Computed values

MgO (Fm-3m), (001) surface, 10.5 Å film by r2SCAN → electron affinity χ 1.15 eV; vs experiment: MgO (rocksalt, Fm-3m): electron affinity 0.85 eV (300 K)
orthorhombic TlI, nanosheet, 1-layer by PET-OMat-S (machine-learned potential) (remark: doubtful: it includes the strain energy of another functional's geometry) → ΔEf -0.75 eV/atom
HfO2 (C2/m, monoclinic) by r2SCAN → V/N 14.3 Å³ per atom; vs experiment: HfO2 (P21/c): volume 11.53 Å³/atom (diffraction)
costibite CoSbS (Pmn21), (100) surface, 7.2 Å film by PBE → E_vac − EF 4.72 eV
wurtzite HgSe, (11-20) surface plane, 8.7 Å thick layer by HSE06 → theoretical lowest direct bandgap 1.467 eV; vs experiment: bulk HgSe (F-43m): band gap 0.0 eV (zero-gap material)
SnSiO4 (Cmmm, orthorhombic), (010) surface plane, 12.9 Å thick layer by HSE06@PBE → electron affinity χ 5.35 eV
NbSSe (P-6m2, hexagonal), neutral Vac_Nb defect (next to 6 Se), 24-atom supercell by PBE+D3(BJ) → mean radial displacement of the defect's first coordination shell (positive outward) 0.006 Å, largest displacement of a host atom 0.059 Å
SnF4 (I4/mmm, tetragonal) by HSE06@PBE → theoretical electronic band gap 5.68 eV
HgZnTe2 (P3m1), (11-20) surface, 4.4 Å film by RPBE+D3(BJ) → theoretical electronic band gap 2.44 eV
ZrCuSi2 (P4/nmm), (100) surface, 5.5 Å film by PET-OMat-S (machine-learned potential) → γ_surf 1.82 J/m²
α-ZnP2, (001) surface plane, 9.2 Å thick layer by PBEsol → mean nearest-neighbour distance 2.220 Å, slab thickness between the outermost nuclei 7.387 Å, shortest nearest-neighbor distance 2.171 Å
SnZrSe4 (P-3m1, trigonal), neutral Vac_Sn defect, 24-atom cell, chemical potentials of the pure elements by LDA (remark: doubtful: it includes the strain energy of another functional's geometry) → formation energy 3.18 eV